Simulation summary

MACE-MPA-0 (machine-learned potential) gives SnGe2SiO8 (Cmmm) (-1.5% uniaxial strain along [100]) a volume of 9.8 Å³ per atom.
GGA-PBE gives Ti2CN (Pmmm) a volume of 9.9 Å³ per atom.
PET-MAD-S 1.6+D3(BJ) (machine-learned potential) gives InB7N4P4 (Pmm2) a volume of 12.8 Å³ per atom.
GGA-PBEsol predicts that CaPbZrTiO6 (Pm) has a volume of 13.3 Å³ per atom.
In the lab, unstrained PbS (Fm-3m) shows a volume of 26.06 Å³/atom (250 K, diffraction). GGA-PBE gives rock-salt PbS (under biaxial strain of +1% in the (001) plane) a volume of 27.6 Å³ per atom.
MACE-MPA-0 (machine-learned potential) predicts that ordered Hf0.5Zr0.5O2 (P-4m2) has a volume of 11.5 Å³ per atom.
r²SCAN predicts that eta-Cu2In (at 10 GPa) has a volume of 13.9 Å³ per atom.
Experimentally, CaMg2Bi2 (P-3m1) has a volume of 29.57 Å³/atom (173 K, diffraction). GGA-PBE predicts that CaMg2Bi2 (P-3m1) has a volume of 30.7 Å³ per atom.
GGA-PBE predicts that Mg2LaTaO6 (R-3) has a volume of 13.1 Å³ per atom.
GGA-PBEsol gives Co3Ni2Si10 (C2/m) (under biaxial strain of -3% in the (001) plane) a volume of 12.2 Å³ per atom.
In the lab, Li2Se (Fm-3m) shows a volume of 18.05 Å³/atom (diffraction). rSCAN gives antifluorite Li2Se a volume of 18.0 Å³ per atom.
LDA predicts that ordered Ga0.5Al0.5P0.5Sb0.5 (Pmm2) (under biaxial strain of +1% in the (010) plane) has a volume of 24.1 Å³ per atom.
PBE+D3(BJ) predicts that ordered SnS1.4Se0.6 (P3m1) (P3m1-type order, 10% pairs of dissimilar atoms) has a volume of 23.3 Å³ per atom.
MACE-MPA-0 (machine-learned potential) predicts that Li2MnNbO4 (Imma) (under biaxial strain of -0.75% in the (010) plane) has a volume of 10.4 Å³ per atom.
GGA-PBE gives Cr2NbC3 (P-3m1) a volume of 9.6 Å³ per atom.
GGA-PBEsol gives KLaTi2O6 (P4/mmm) (input geometry with Cm symmetry) a volume of 11.8 Å³ per atom.